Simulation summary

Q: What does PET-OMat-S (machine-learned potential) give for YSb [P63/mmc]?
A: The V/N is 31 Å^3/atom.
When YSb (Fm-3m) is measured, the volume is 29.28 Å³/atom (diffraction).

Task: estimate the optB88-vdW result for orthorhombic ordered TaW1.5Mo0.5 [Cmm2, #35].
Answer: density of electronic states g(E) within roughly 0.2 eV on either side of the Fermi level 0.522 states/eV per atom

Q: What does DFT (LDA) give for monoclinic tungsten molybdenum vanadium telluride WMo2VTe8 [Pm, #6] ((001)-plane biaxial strain: +2.4%, cell clamped out of plane)?
A: The density of electronic states g(E) within roughly 0.4 eV on either side of the Fermi level is 0.409 states/eV per atom.

Task: estimate the DFT-PBEsol result for YAgSTe [Pmm2] (+1% biaxial strain in the (001) plane) (remark: doubtful: the gap is so narrow that the bands may be inverted).
Answer: electron effective mass m* 0.42 mₑ

Q: What does rVV10 give for orthorhombic ordered W0.5Mo0.5Te2 [Pmmn, #59]?
A: The wavenumber of the lowest-lying optical phonon at the Brillouin zone centre (negative if imaginary) is 21.78 1/cm.

Q: What does MACE-MPA-0 (machine-learned potential) give for trigonal cadmium titanium antimonide CdTiSb2 [P3m1, #156] (remark: doubtful: it relaxed to a cell whose proportions differ from the given one's by over 8%; without LO-TO splitting)?
A: The highest Γ-point phonon frequency is 188 1/cm.

Task: estimate the DFT-HSE06 result for cubic strontium hafnium tin oxide Sr2HfSnO6 [Fm-3m, #225].
Answer: calculated minimum direct band gap 5.453 eV

Q: What does GLLB-SC give for SiGe [C2/m] (-1.5% biaxial strain in the (100) plane)?
A: The electron effective mass m* is 0.29 mₑ.

Q: What does DFT-PBE give for trigonal C1 Ge1 Pb1 Sn1 [P3m1, #156]?
A: The V/N is 23 Å^3/atom.

Task: estimate the DFT-PBEsol result for tetragonal As1 Br1 Na1 Y1 [P4/mmm, #123] ((001)-plane biaxial strain: -3%, cell clamped out of plane) (remark: doubtful).
Answer: density of electronic states g(E) within roughly 0.2 eV on either side of the Fermi level 0.039 states/eV per atom

Task: estimate the PET-OMAD-S (machine-learned potential) result for cubic lithium gold antimonide LiAuSb [P-43m, #215].
Answer: enthalpy of formation -0.2 eV atom⁻¹

Task: estimate the Stillinger-Weber (force field) result for trigonal Cd2 S2 Se1 Zn1 [P3m1, #156] (under uniaxial strain of +3.6% in the [11-20] direction, other dimensions fixed).
Answer: strain energy 11.47 meV per atom and uniaxial normal stress (compression negative) 4.094 GPa

Q: What does HSE06@PBE give for orthorhombic barium bromide [Pnma, #62]?
A: The calculated Eg is 5.5 eV.

Task: estimate the HSE06@PBE result for a nanosheet of ordered In0.5Ga0.5Se (uniaxially strained by +2% along a shortest lattice vector) (remark: doubtful).
Answer: electron affinity 4.2 eV

Q: What does SCAN give for AlBN2 [R3m] (+0.5% uniaxial strain along [0001]) (remark: doubtful)?
A: The hole effective mass (harmonic mean over directions) is 0.676 mₑ.

Task: estimate the DFT (LDA) result for 2H-tungsten diselenide.
Answer: hole effective mass (harmonic mean over directions) 0.673 mₑ
Measurements on WSe2 (monolayer, P63/mmc) find a hole mass of 0.45 m_e (monolayer, temperature dependence of Shubnikov-de Haas oscillation amplitude).

Q: What does DFT-PBEsol give for monoclinic Ge2 N4 Si1 [Cc, #9] ([100]–[010] shear strain: +3.6%)?
A: The electron effective mass m* is 0.29 mₑ.

Q: What does DFT-r2SCAN give for cubic cadmium sulphide [F-43m, #216] (lattice fixed to that of CdSe)?
A: The calculated minimum direct band gap is 1.218 eV.
Experimentally, unstrained CdS (cubic, F-43m) has a band gap of 2.5 eV (direct).

Task: estimate the SevenNet-l3i5 (machine-learned potential) result for cubic Ba1 Nb1 O6 Sr1 Ti1 [F-43m, #216].
Answer: V/N 13 Å^3/atom

Q: What does DFT-PBE give for trigonal ordered Mg0.5Zn0.5O [P3m1, #156] ((0001) plane strained biaxially by -1.5%)?
A: The V/N is 12 Å^3/atom.

Task: estimate the GFN1-xTB (tight binding) result for monoclinic hafnium titanium nitride HfTi5N6 [C2/m, #12].
Answer: V/N 9 Å^3/atom

Q: What does DFT-PBE give for gray antimony (Sb) (under uniaxial strain of +2% in the [11-20] direction, other dimensions fixed)?
A: The wavenumber of the lowest-lying optical phonon at the Brillouin zone centre (negative if imaginary) is 101.8 1/cm.

Task: estimate the PET-OMat-S (machine-learned potential) result for tetragonal Be-Fe-Co compound BeFeCo2 [P4/mmm, #123].
Answer: Voigt–Reuss–Hill shear modulus 97.09 GPa, Young's modulus E in the Hill approximation 244.4 GPa, elastic stiffness c11 317.2 GPa, elastic stiffness c12 60.59 GPa, elastic stiffness c13 130.9 GPa and elastic stiffness c33 241.3 GPa

Task: estimate the RPBE result for monoclinic tungsten chromium oxide WCr3O8 [Pm, #6].
Answer: density of electronic states g(E) within roughly 0.4 eV on either side of the Fermi level 0.307 states/eV per atom, spin polarization near the Fermi level 75.28 % and maximum atom-resolved spin moment 2.601 Bohr magnetons

Q: What does rev-vdW-DF2 give for HfTe2 [P-3m1] (+2.4% uniaxial strain along [0001], other dimensions held)?
A: The density of electronic states g(E) within roughly 0.2 eV on either side of the Fermi level is 0.238 states/eV per atom, the average Fermi velocity is 4.276 10⁵ m/s, the strain energy is 1.590 meV per atom and the uniaxial normal stress (compression negative) is 0.676 GPa.

Task: estimate the DFT-PBEsol result for hexagonal cesium tungsten oxide CsW3O9 [P6/mmm, #191] (at 7.5 gigapascals).
Answer: relative volume variation -3.712 %

Task: estimate the PBE+D3(BJ) result for In3GaSe3S [P3m1] (+1.5% biaxial strain in the (0001) plane).
Answer: unit-cell edge length a 3.977 Å, c-axis length 16.24 Å, crystal density 5.099 g cm⁻³, average nearest-neighbor distance ⟨dNN⟩ 2.597 Å, distance from sulfur to the closest atom in its first coordination shell 2.554 Å and largest S–ligand distance in the first coordination shell 2.554 Å

Q: What does WC give for rhombohedral iron(III) oxide [R-3c, #167] ((0001) plane strained biaxially by -4.5%)?
A: The net magnetic moment μ is 0.4 μB/atom.
Experiment gives unstrained Fe2O3 (γ) a saturation moment per atom of 0.46 μB (0 K).

Task: estimate the DFT-r2SCAN result for Al6Se7 [P21/m] (remark: doubtful: it includes the strain energy of another functional's geometry).
Answer: enthalpy of formation -0.7 eV atom⁻¹

Q: What does GW (G0W0@PBEsol) give for BaCdMgTeO6 [F-43m]?
A: The calculated Eg is 1.3 eV.

Task: estimate the PBE+D3(BJ) result for orthorhombic silicon diselenide [Ibam, #72] (uniaxially strained by -2.4% along [001]).
Answer: largest Se–ligand distance in the first coordination shell 2.292 Å and ⟨ε⊥⟩ 0.345 %

Q: What does DFT-PBE give for monoclinic indium aluminum arsenide InAl5As6 [Cm, #8]?
A: The ⟨dNN⟩ (As site, 4-fold coordination) is 2.515 Å.